- Sr2CrO4Cl [Pbcm]: DFT-HSE06 (remark: doubtful) computed max. energy gap near EF 2.373 eV
- Ge2BiSbTe5 [R3m], neutral missing Ge atom (site 2 of 2), 36-atom supercell: DFT (LDA) computed max. energy gap near EF 0.342 eV, computed energy of the lowest unoccupied state relative to the highest occupied state 0.000 eV
- alpha-silicon nitride: mBJ computed max. energy gap near EF 6.116 eV, computed energy of the lowest unoccupied state relative to the highest occupied state 6.116 eV; vs observed: optical gap 5.6 eV (powder, diffuse reflectance edge)
- SiGe [Pm]: DFT (LDA) computed max. energy gap near EF 0.226 eV, computed energy of the lowest unoccupied state relative to the highest occupied state 0.226 eV; vs observed: Si0.5Ge0.5 (alloy, amorphous): optical gap 1.43 eV (film, hydrogenated a-Si,Ge:H, about 50 at.% Ge, magnetron sputtered, Tauc plot)
- manganese(II) bromide, Li at the Mn position in a sheet, 25% Li-doped: DFT-HSE06 computed max. energy gap near EF 3.584 eV, computed energy of the lowest unoccupied state relative to the highest occupied state 0.000 eV, cell spin magnetic moment 14 Bohr magnetons, largest single-site spin moment (m_max) 4.411 Bohr magnetons
- monoclinic Li2MnO3, Cd at the Li position (site 2 of 3), 1 in every 12 substituted: DFT (LDA) computed max. energy gap near EF 1.523 eV, computed energy of the lowest unoccupied state relative to the highest occupied state 0.000 eV; vs observed: undoped Li2MnO3 (C2/m): optical gap 2.03 eV (roughly, at an unstated temperature, from the optical absorption edge)
- ordered Cd0.5Hg0.5Se [P-4m2], neutral Hg antisite on the Cd site, 32-atom supercell: DFT-HSE06 computed max. energy gap near EF 0.668 eV, computed energy of the lowest unoccupied state relative to the highest occupied state 0.668 eV
- ordered In0.5Ga0.5N [P3m1]: HSE06+D3(BJ) computed max. energy gap near EF 1.353 eV, computed energy of the lowest unoccupied state relative to the highest occupied state 1.353 eV; vs observed: In0.5Ga0.5N (alloy, wurtzite, P63mc): band gap 1.75 eV (film, 295 K, optical absorption)
- Cd6SSe3Te2 [P3m1], neutral Se antisite on the Cd site (site 1 of 6), 36-atom supercell: DFT-HSE06 computed max. energy gap near EF 0.971 eV, computed energy of the lowest unoccupied state relative to the highest occupied state 0.971 eV
- rock-salt aluminum nitride: DFT-HSE06 computed max. energy gap near EF 5.953 eV, computed energy of the lowest unoccupied state relative to the highest occupied state 5.953 eV; vs observed: AlN (phase not stated): band gap 6.2 eV (298 K, second group's measurement, ±0.1 eV, optical absorption)
- BVO4 [I-4]: LDA+U computed max. energy gap near EF 3.100 eV, computed energy of the lowest unoccupied state relative to the highest occupied state 3.100 eV
- Ga3AlP3As [Amm2], Pb at the Al position, 1 in every 4 substituted: DFT-PBE computed max. energy gap near EF 0.750 eV, computed energy of the lowest unoccupied state relative to the highest occupied state 0.000 eV
- Mg2TiGeO6 [R3], neutral Ti antisite on the Ge site, 40-atom supercell: DFT-PBE computed max. energy gap near EF 3.480 eV, computed energy of the lowest unoccupied state relative to the highest occupied state 3.480 eV
- cubic barium zirconate: DFT-PBEsol computed max. energy gap near EF 3.059 eV, computed energy of the lowest unoccupied state relative to the highest occupied state 3.059 eV; vs observed: band gap 5.1 eV (powder, UV-vis diffuse reflectance)
- GeSi5 [P-3m1], Bi at the Ge position, 1 in every 6 substituted: TPSS computed max. energy gap near EF 0.522 eV, computed energy of the lowest unoccupied state relative to the highest occupied state 0.000 eV
- In2GaAlO6 [P-6m2], neutral Al antisite on the In site, 30-atom supercell: HSE06@PBE computed max. energy gap near EF 3.429 eV, computed energy of the lowest unoccupied state relative to the highest occupied state 3.429 eV
- ordered Hf0.5Ti0.5O2 [Pc], neutral missing O atom (next to 2 Hf and 2 Ti), 24-atom supercell: DFT-HSE06 computed max. energy gap near EF 2.833 eV, computed energy of the lowest unoccupied state relative to the highest occupied state 1.575 eV; vs observed: Hf0.5Ti0.5O2 (orthorhombic, Pbcn): optical gap 3.42 eV (film, annealed, indirect allowed transition, XPS Hf:Ti 0.38:0.62, optical absorption)
- ordered Hf0.5Zr0.5S2 [P-3m1]: PBE+D3(BJ) computed max. energy gap near EF 0.702 eV, computed energy of the lowest unoccupied state relative to the highest occupied state 0.702 eV
- ordered ZnS0.6Se0.4 [Cm], neutral missing S atom (site 2 of 3), 30-atom supercell: DFT-r2SCAN computed max. energy gap near EF 1.845 eV, computed energy of the lowest unoccupied state relative to the highest occupied state 1.845 eV
- boron nitride [P-6m2], neutral missing N atom (site 1 of 2), 36-atom supercell: B3LYP computed max. energy gap near EF 2.979 eV, computed energy of the lowest unoccupied state relative to the highest occupied state 1.092 eV, cell spin magnetic moment 0.998 Bohr magnetons, largest single-site spin moment (m_max) 0.100 Bohr magnetons; vs observed: undoped BN (P-6m2): optical gap 6.04 eV (deep-UV cryogenic micro-photoluminescence of the exciton)
- ordered GaTe0.5Se0.5, sheet: DFT-HSE06 computed max. energy gap near EF 2.184 eV, computed energy of the lowest unoccupied state relative to the highest occupied state 2.184 eV
- gamma-germanium nitride: DFT-HSE06 computed max. energy gap near EF 3.429 eV, computed energy of the lowest unoccupied state relative to the highest occupied state 3.429 eV
- CaCl2-type germanium dioxide [Pnnm], F at the O position, biaxial ε∥ = -1% on (100), doping level 1/16: SCAN computed max. energy gap near EF 1.950 eV, computed energy of the lowest unoccupied state relative to the highest occupied state 0.000 eV; vs observed: undoped GeO2 (rutile, P42/mnm): band gap 4.6 eV
- Ga5AlP6 [P3m1], Cd at the Al position, 1 in every 4 substituted: PBE+D3 computed max. energy gap near EF 1.235 eV, computed energy of the lowest unoccupied state relative to the highest occupied state 0.000 eV